According to DFT (r2SCAN), ZrSb (space group P213) has an average volume per atom of 23 Å^3/atom.

At the an optimally tuned hybrid (PBE-based) level, Zn3Te2Se (space group Cc) shows a tuned amount of Fock exchange in the short range of 35.3 % and a quadratic spread of the Wannier function used to tune the functional of 3.40 Å².

At the DFT (r2SCAN) level, Ba₂ScPt₇As₃ (space group I-4m2, No. 119) shows a net spin moment of 0.0 μB per atom.

According to DFT (r2SCAN), Ba₃SnN (space group P4/mmm, No. 123) has a shear modulus of elasticity of 21 GPa and a modulus of elasticity in tension of 54 GPa.

According to hybrid DFT (HSE06), Mg₂Ga₂Se₃S₂ (space group P-3m1, No. 164) has a calculated electronic band gap of 1.6 eV.

At the RPBE level, the (0 0 1) face of orthorhombic platinum dibismuthide shows a RPBE-calculated adsorption energy E_ads for OH of 0.74 eV, a RPBE-calculated adsorption energy E_ads for OOH of 3.96 eV and a ΔE_OH* − ΔE_OOH* calculated with RPBE of -3.214 eV.

According to DD-r²SCANH with spin-orbit coupling, ordered Hg₀.₅Cd₀.₅S (space group I-42d, No. 122) has a calculated electronic band gap of 1.4 eV.

According to RPBE, the (10-10) surface of Mn2GaC MAX phase (space group P63/mmc) has a RPBE ΔE_ads(*O) of -0.242 eV.

At the DFT (r2SCAN) level, KAgTe (space group P4/nmm, No. 129) shows an average volume per atom of 31 Å^3/atom.

In experiments on Tl2Te3 (Cc), the volume is 32.91 Å³/atom (diffraction). At the DFT (r2SCAN) level, Tl2Te3 (space group C2/c) shows an average volume per atom of 35 Å^3/atom.

In the lab, Sm(IO3)3 (phase not stated) shows a formation enthalpy of -330 kcal/mol (298 K). At the DFT (r2SCAN) level, Sm(IO₃)₃ (samarium iodate) (space group P2₁/c, No. 14) shows a formation energy of -1.1 eV atom⁻¹.

At the DFT (r2SCAN) level, Sr₂₃PbHf₄O₃₂ (space group Cmmm, No. 65) shows a net spin moment of 0.0 μB per atom.

At the RPBE level, the (0 0 1) face of HfPdAu₂ (space group Pmmn, No. 59) (remark: on (001), O next to Hf, H to Hf and Pd) shows an activation barrier E_a for dissociating gaseous H₂O on the surface, calculated with the RPBE functional of 0.22 eV, a RPBE energy barrier for H₂O dissociation from the molecularly adsorbed state of 0.61 eV and a transition-state energy E_TS for dissociative adsorption of H₂O with the RPBE functional of 0.22 eV.

According to r²SCAN+rVV10, SrBi2 (space group C2/m) has an elongation of the equilibrium crystal shape of 1.3, an equilibrium morphology flatness of 1.065, a relative area of the most exposed facet family in the Wulff construction of 25 %, a mean specific surface energy of the Wulff polyhedron of 0.45 J m-2, a 5 nm particle formation energy of -0.475 eV atom⁻¹ and an ECS sphericity of 0.91.

At the DFT (r2SCAN) level, Y5Si4 (space group Pnma) shows a shear modulus of elasticity of 45 GPa and a modulus of elasticity in tension of 114 GPa.

At the DFT (r2SCAN) level, NiIr₃B₃ (space group R-3, No. 148) shows a bulk elastic modulus of 258 GPa.

At the hybrid DFT (HSE06) level, ZnHfO3 (space group R3c) shows a calculated electronic band gap of 5.4 eV.

At the DFT (r2SCAN) level, interstitial C in TaW (space group Cmmm) shows a binding energy E_b of one inserted C atom of 0.18 eV, a ΔV on adding one C atom of 7.9 Å3 and a net spin moment change of the simulation cell after inserting one carbon atom of 0.00 Bohr magnetons.

At the DFT (r2SCAN) level, ZrFeGe₂ (space group Cmce, No. 64) shows a formation energy of -0.5 eV atom⁻¹.

According to r²SCAN+U, Cu₇V₆O₁₉ (space group P-1, No. 2) has a bulk elastic modulus of 134 GPa.

At the evGW0 level, TlAg₇Al₈S₁₆ (space group I-4, No. 82) shows a calculated electronic band gap of 2.4 eV.

As measured, Al2O3 (R-3c) has a density of 3.97 g/cm³ (α, theoretical density) and a cohesive energy of 6.342 eV per atom (hexagonal, 0 K). According to DFT (r2SCAN), α-alumina has a D_calc of 3.98 g cm⁻³ and an atomization energy per atom of 6.45 eV atom⁻¹.

According to DFT (r2SCAN), Ca₂MnAlO₅ (space group Ima2, No. 46) has a maximum atomic magnetic moment μ_max of 3.29 Bohr magnetons, a magnetic polarization J of 0.44 T, a magnitude of the spin polarisation of the Fermi-level density of states of 100 % and an energy of the lowest non-ferromagnetic order relative to the ferromagnetic state of 5 meV per magnetic atom.

According to a learned potential, on slabs that it relaxed and DFT didn't, Sc₈Te₃ (space group C2/m, No. 12) has a mean surface energy γ of the equilibrium morphology (slabs relaxed by ML force field, not by DFT) of 1.22 J m-2, an area fraction of the dominant facet family in the Wulff shape (MLIP-relaxed slabs, no DFT relaxation) of 12 %, a flatness of the Wulff construction from slabs optimized with a machine-learned interatomic potential and not with DFT of 1.02, an elongation of the equilibrium crystal shape from slabs relaxed with a machine-learned potential rather than DFT of 1.09 and a Wulff particle sphericity Ψ (surface slabs relaxed by a machine-learning force field, not DFT) of 0.96.